Calculated properties

Mg3ZnCd2Cl6 (C2/m)
functional: PET-OMat-S (machine-learned potential)
formation energy from the elements: -1.38 eV/atom

Mo3CuAl2 (Amm2)
functional: HSE06
remark: doubtful: it includes the strain energy of another functional's geometry
formation energy from the elements: -0.05 eV/atom

Sc2AsTe (R-3m)
functional: PET-MAD-S 1.6 (machine-learned potential)
formation energy from the elements: -1.52 eV/atom

Mn2CoMoO6 (R3)
functional: PBEsol
formation energy from the elements: -1.53 eV/atom

half-Heusler TiIrSb (F-43m)
functional: LDA
formation energy from the elements: -0.81 eV/atom

L10 PdCu
functional: RPA@r²SCAN
formation energy from the elements: -0.15 eV/atom
measured: PdCu (Pm-3m): formation enthalpy -25.3 kJ/mol

Y4InAl (P-6m2)
functional: r²SCAN
formation energy from the elements: -0.42 eV/atom

Ta3TiC2Sn2 (P3m1)
functional: HSE06
remark: doubtful: it includes the strain energy of another functional's geometry
formation energy from the elements: -0.55 eV/atom

Mo2RuAl (P4mm)
functional: r²SCAN
formation energy from the elements: -0.16 eV/atom

CaCu2Zn2B (P4/mmm)
functional: HSE06
formation energy from the elements: 0.00 eV/atom

V2Nb2CN3 (Pmm2)
functional: SCAN
remark: doubtful: it includes the strain energy of another functional's geometry
formation energy from the elements: -1.03 eV/atom

V3CN2 (Amm2)
functional: r²SCAN
formation energy from the elements: -0.85 eV/atom

SrO4 (strontium superoxide) (C2/c)
functional: LDA
remark: doubtful: it includes the strain energy of another functional's geometry
formation energy from the elements: -1.39 eV/atom

CsScGeBr6 (P312)
functional: r²SCAN
formation energy from the elements: -1.66 eV/atom

ZrCuIn (P63/mmc)
functional: PBEsol
formation energy from the elements: -0.27 eV/atom

Ba2PdPtH8 (C2/m)
functional: SCAN+rVV10
formation energy from the elements: -0.61 eV/atom